{"formula": "Sc2InAlN4", "sg": "Pmm2", "case": "Cd substituting for Al, 1 in 4", "xc": "DFT-LDA", "remark": "doubtful", "net spin moment of the cell [μB]": 0.403, "largest spin moment on one atom [μB]": 0.076}
{"formula": "Al2PAs", "sg": "R3m", "case": "Ge substituting for Al (next to 1 As and 3 P), 1 in 14", "xc": "r2SCAN meta-GGA", "calculated widest gap near the Fermi level [eV]": 1.380, "calculated gap between filled and empty levels [eV]": 0.174}
{"formula": "CdCl2", "sg": "R-3m", "case": "sheet, 1 layer", "xc": "DFT-LDA", "cleavage energy [J/m2]": 0.14}
{"formula": "Sc2Al(11-20) surface", "sg": "#194", "case": "4.9 Å slab", "xc": "DFT (PBE)", "density of states within about 0.2 eV of the Fermi level [states/eV per atom]": 1.916}
{"formula": "CdZnSiO4", "sg": "#24", "case": "neutral Cd-site vacancy, vs. pure elements, 28 atoms/cell", "xc": "DFT (PBEsol)", "formation energy [eV]": 5.43}
{"formula": "ScInGa2O6", "sg": "P-3m1", "case": "(10-10) surface, 5.7 Å film", "xc": "DFT (PBE)", "ionization energy [eV]": 6.60}
{"formula": "RuCoSi2(100) surface", "sg": "#4", "case": "4.6 Å slab", "xc": "DFT (PBE)", "surface energy [J/m2]": 2.40}
{"formula": "LaFeSi", "sg": "#129", "case": "neutral Fe-site vacancy, vs. pure elements, 24 atoms/cell", "xc": "DFT (PBEsol)", "formation energy [eV]": 1.53}
{"formula": "GaSe", "case": "2D sheet", "xc": "LDA (VWN)", "calculated band gap [eV]": 1.64}
{"formula": "ordered Sn0.5Ge0.25Si0.25O2", "sg": "#5", "case": "neutral antisite Si on the Sn sublattice, 24-atom supercell", "xc": "DFT (PBEsol)", "mean outward shift of the defect site's first shell of neighbours [Å]": -0.320, "largest shift of a host atom [Å]": 0.376}
{"formula": "WS2", "sg": "#194", "case": "2D sheet, 1 layer thick", "xc": "DFT-LDA", "electron affinity [eV]": 4.03, "measured": "WS2 (R3m): electron affinity = 3.62 eV (film, 1 layer, inverse photoemission with UPS)"}
{"formula": "ordered Al0.5In0.5N", "sg": "#115", "xc": "r2SCAN+D4", "energy of mixing from InN and AlN in the F-43m structure [meV/atom]": 63.47}
{"formula": "Mg2VBr6", "sg": "#162", "case": "Se at the Br position, Se doping level: 16.7%", "xc": "r2SCAN meta-GGA", "net spin moment of the cell [μB]": 2, "largest spin moment on one atom [μB]": 2.281}
{"formula": "ordered Zr0.5Ti0.5O2(001) surface", "sg": "#13", "case": "5.1 Å slab", "xc": "SevenNet-0+D3(BJ) (machine-learned potential)", "surface energy [J/m2]": 1.15}
{"formula": "Sn2S3Se", "sg": "Imm2", "case": "neutral S-on-Se antisite, 24-atom cell, from the pure elements", "xc": "PBEsol+D3(BJ)", "remark": "doubtful: it includes the strain energy of another functional's geometry", "formation energy [eV]": -0.36}
{"formula": "fcc Hf", "case": "neutral Hf self-interstitial, vs. pure elements, 27 atoms/cell", "xc": "r2SCAN meta-GGA", "remark": "doubtful: it includes the strain energy of another functional's geometry", "formation energy [eV]": 4.31}
{"formula": "D023 ZrAl3(100) surface", "case": "6.0 Å slab", "xc": "r2SCAN meta-GGA", "density of states within about 0.2 eV of the Fermi level [states/eV per atom]": 0.644}
{"formula": "NiCo2S4", "sg": "#141", "case": "neutral Co-site vacancy, 28-atom supercell", "xc": "DFT (PBE)", "density of states within about 0.4 eV of the Fermi level [states/eV per atom]": 0.638}
{"formula": "rammelsbergite (NiAs2)", "sg": "#58", "case": "(100)-oriented surface, 9.5 Å slab", "xc": "DFT (PBEsol)", "work function [eV]": 4.78}
{"formula": "In2AlSb3(11-20) surface", "sg": "#156", "case": "9.1 Å slab", "xc": "DFT (PBE)", "electron affinity [eV]": 3.69}
{"formula": "GeSb2S2Te2", "sg": "#160", "case": "Cl at the Te position (6-fold site), Cl doping level: 7.14%", "xc": "rVV10", "lattice constant a [Å]": 4.125, "lattice constant c [Å]": 40.18, "mean distance from the doped site to its 6 nearest neighbours [Å]": 3.169, "change in volume per atom [%]": -0.337}
{"formula": "GaAl5P6", "sg": "#156", "case": "neutral antisite Al on the P sublattice (site 5 of 6), 36-atom supercell", "xc": "DFT (PBEsol)", "mean outward shift of the defect site's first shell of neighbours [Å]": 0.124, "largest shift of a host atom [Å]": 0.241}
{"formula": "Ga3P3H2", "sg": "#160", "case": "2D sheet, 2-layer stack", "xc": "DFT-LDA", "calculated smallest direct gap [eV]": 0.450}
{"formula": "SrBiS2F", "sg": "P4/nmm", "xc": "rev-vdW-DF2", "calculated smallest direct gap [eV]": 0.781, "measured": "optical gap = 1.07 eV (at an unstated temperature, by optical absorption, on a powder)"}
{"formula": "Al2Pd3", "sg": "#139", "case": "neutral Pd-site vacancy (14-fold site), 25-atom supercell", "xc": "DFT (PBE)", "density of states within about 0.4 eV of the Fermi level [states/eV per atom]": 0.352}
{"formula": "In(10-11) surface", "sg": "#166", "case": "14.4 Å slab", "xc": "PW91", "remark": "doubtful: it includes the strain energy of another functional's geometry", "surface energy [J/m2]": 0.30, "measured": "In (I4/mmm): mean surface energy = 0.63 J/m² (generally measured just below melting point)"}
{"formula": "Ca2Y2CAs2", "sg": "#187", "xc": "DFT (PBEsol)", "elastic constant C44 [GPa]": 29.33}
{"formula": "Na4MgTe2Cl2", "sg": "I4/mmm", "case": "(100) surface, 11.8 Å film", "xc": "PET-OMat-S+D3(BJ) (machine-learned potential)", "surface energy [J/m2]": 0.29}
{"formula": "ordered HfSnS1.5Te0.5Se2", "sg": "#6", "xc": "r2SCAN+D3(BJ)", "density of states within about 0.4 eV of the Fermi level [states/eV per atom]": 0.146, "energy of mixing from Hf2Sn2S3Se5 and Hf2Sn2S3Te5 in the Pm structure [meV/atom]": -3.548}
{"formula": "KSrNbPO6", "sg": "F-43m", "case": "Ta substituting for Nb, 1 in 4", "xc": "WC", "density of states within about 0.4 eV of the Fermi level [states/eV per atom]": 0.370}
{"formula": "ordered Mo0.5W0.5STe", "sg": "#156", "case": "Br at the S position (site 3 of 4), Br doping level: 8.33%", "xc": "PBE+D3(BJ)", "lattice constant a [Å]": 3.334, "lattice constant c [Å]": 25.85, "mean distance from the doped site to its 3 nearest neighbours [Å]": 2.651, "change in volume per atom [%]": 1.218}
{"formula": "Nb5Se2S2(001) surface", "sg": "#12", "case": "6.9 Å slab", "xc": "DFT (PBEsol)", "density of states within about 0.2 eV of the Fermi level [states/eV per atom]": 0.689}